Computed values

orthorhombic ruthenium diboride was studied in DFT (r2SCAN), where its formation energy from the elements equals -0.31 eV/atom. As measured, GaTe (C2/m) has a formation enthalpy of -78 kJ/mol (298 K, calorimetry). Within hybrid DFT (HSE06), gallium monotelluride (P63/mmc) is found to have a formation energy from the elements of -0.46 eV/atom. Within r²SCAN+rVV10, Rb2InGe4As7 (Cm) (no spin) is found to have a formation energy from the elements of -0.27 eV/atom. Within DFT (r2SCAN), Cs3SCl (Pnma) is found to have a formation energy from the elements of -1.56 eV/atom. Within DFT (r2SCAN), Zr8O3N4 (R-3m) is found to have a formation energy from the elements of -2.12 eV/atom. Within r²SCAN+rVV10, RbNb6Se8 (P-3) is found to have a formation energy from the elements of -1.11 eV/atom. Measurements on Ta3N5 (Cmcm) find a formation enthalpy of -849.8 kJ/mol (powder, high-temperature oxide melt drop solution calorimetry). tritantalum pentanitride (Cmcm) was studied in DFT (r2SCAN), where its formation energy from the elements equals -1.27 eV/atom. Nd2CoOs3 (R-3m) was studied in DFT (r2SCAN), where its formation energy from the elements equals -0.11 eV/atom.